formula & space group & method & remark & formation enthalpy [eV per atom] & observed \\
\hline
AgBaFTe & P4/nmm, No. 129 & LDA & - & -2.05 & - \\
ClNi & Fm-3m, No. 225 & GGA-PBEsol & - & 0.01 & - \\
brucite (H2MgO2) & - & PBE+D3(BJ) & - & -1.79 & formation enthalpy -924.54 kJ/mol, or -1.9164 eV/atom (298.15 K) \\
rock-salt PSc & Fm-3m, No. 225 & PET-OMAD-S (machine-learned potential) & - & -1.55 & formation enthalpy -343 kJ/mol (298 K, Knudsen effusion at 1767-2209 K) \\
MoTaW2 & P4/mmm, No. 123 & MACE-MPA-0 (machine-learned potential) & - & -0.08 & - \\
NNbRu & P4/nmm, No. 129 & GGA-PBEsol & - & -0.69 & - \\
Ta3Ti & Cmmm, No. 65 & PET-OMat-S (machine-learned potential) & - & 0.04 & - \\
CHfMo & P3m1, No. 156 & WC & doubtful: it includes the strain energy of another functional's geometry & -0.49 & - \\